Computed values

According to DFT (PBEsol), ScIrCoGe (F-43m) (at 15 GPa) has a V/N of 13.1 Å³ per atom.
At the r2SCAN+rVV10 level, orthorhombic TiNi3Au2 (Cmmm, no. 65) shows a V/N of 13.3 Å³ per atom.
At the MS2 level, tetragonal CaB2S4 (I4/m, no. 87) shows a V/N of 18.8 Å³ per atom.
According to r2SCAN meta-GGA, orthorhombic Fe2CoNi4 (Imm2, no. 44) has a V/N of 10.9 Å³ per atom.
According to PET-OMat-S (machine-learned potential), orthorhombic Ba2ScNbO6 (Amm2, no. 38) ((010) biaxial strain, ε = -1.5%) has a V/N of 14.4 Å³ per atom.
At the DFT (PBEsol) level, monoclinic HfGeN2O (Cc, no. 9) ((001) biaxial strain, ε = -0.5%) shows a V/N of 16.9 Å³ per atom.
According to HISS, monoclinic SrAg2Te2 (C2/c, no. 15) has a V/N of 31.7 Å³ per atom.
According to HSE06 hybrid DFT, tetragonal Ta8Si (I4/mmm, no. 139) has a V/N of 17.6 Å³ per atom.
According to PET-OMat-S (machine-learned potential), tetragonal Pt2NiAl3 (P-4m2, no. 115) (at 12 GPa) has a V/N of 15.6 Å³ per atom.
According to r2SCAN meta-GGA, monoclinic Cs2HfF4Cl2 (C2/m, no. 12) has a V/N of 25.0 Å³ per atom.
At the PET-OMat-S+D3(BJ) (machine-learned potential) level, triclinic C4H6Cl10Si4 (P-1, no. 2) shows a V/N of 18.8 Å³ per atom. In the lab, it shows a volume of 18.94 Å³/atom (293 K, diffraction).
At the PET-OMAD-S+D3(BJ) (machine-learned potential) level, trigonal AlAsSiS (P3m1, no. 156) ((0001) biaxial strain, ε = +0.5%) (remark: doubtful: it relaxed to a cell whose proportions differ from the given one's by over 8%) shows a V/N of 20.8 Å³ per atom.